Computed values

With DFT-PBEsol, we obtain for PtCo3Al4 (P4/mmm) a volume of 12.0 Å³ per atom.
Calculations on H substituting for O (site 2 of 5) in SiO2 (Cmc21) (1 in 16) with DFT-PBEsol yield a net spin moment of the cell of 1 μB and a largest spin moment on one atom of 0.094 μB.
With PBEsol+DMFT, we obtain for Sn$_{3}$Cr$_{12}$Si (Fm$\bar{3}$, No. 202) a calculated band gap of 0.00 eV.
Calculations on indium-site aluminum (AlIn) (12-fold site) in In$_{6}$Pt$_{4}$Ba (P$\bar{6}$m2, No. 187) (1 in 18) with DFT-r2SCAN yield a density of states within about 0.4 eV of the Fermi level of 0.335 states/eV per atom.
Calculations on a neutral Ge-on-As antisite in BeCdGe2As4 (I-4) (32-atom cell) with DFT-HSE06 yield a calculated widest gap near the Fermi level of 0.610 eV and a calculated gap between filled and empty levels of 0.000 eV.
Calculations on a thin (010)-oriented layer of In$_{2}$ZnBa$_{5}$ (about 7 Å thick (on the ordered crystal's own axes), with Ca for the outermost Ba) with DFT-HSE06 yield a density of states within about 0.2 eV of the Fermi level of 0.582 states/eV per atom.
Calculations on zinc-site lead (PbZn) in ilmenite-type zinc metastannate (1 in 8) with DFT-HSE06 yield a calculated widest gap near the Fermi level of 2.025 eV and a calculated gap between filled and empty levels of 2.025 eV. In experiments on undoped ZnSnO3 (R-3), the band gap is 3.7 eV (powder, optical absorption).
With DFT-r2SCAN, we obtain for TiZr$_{2}$HfN$_{4}$(11$\bar{2}$0) surface (P3m1, No. 156) (6.2 Å film) a work function of 3.82 eV.
With vdW-DF-cx, we obtain for zinc-site indium (InZn) (site 3 of 3) in Zn$_{3}$Cu$_{4}$Mg (P4/mmm, No. 123) (1 in 12) a density of states within about 0.4 eV of the Fermi level of 0.253 states/eV per atom.
Calculations on Co$_{2}$GdB$_{2}$C(100) surface (I4/mmm, No. 139) (3.5 Å film) with DFT-PBEsol yield a mean distance to the nearest neighbour of 1.781 Å, a distance between the film's outermost nuclei of 1.829 Å and a shortest distance between two atoms of 1.469 Å.
Calculations on a thin (100)-oriented layer of In$_{5}$Ti$_{2}$ (about 10 Å thick, with Ga for the outermost In) with HSE12s yield a calculated band gap of 0.00 eV.
With DFT-HSE06, we obtain for cadmium-site gallium (GaCd) in CdY$_{2}$Ge$_{2}$ (P4/mbm, No. 127) (1 in 6) a density of states within about 0.4 eV of the Fermi level of 0.231 states/eV per atom.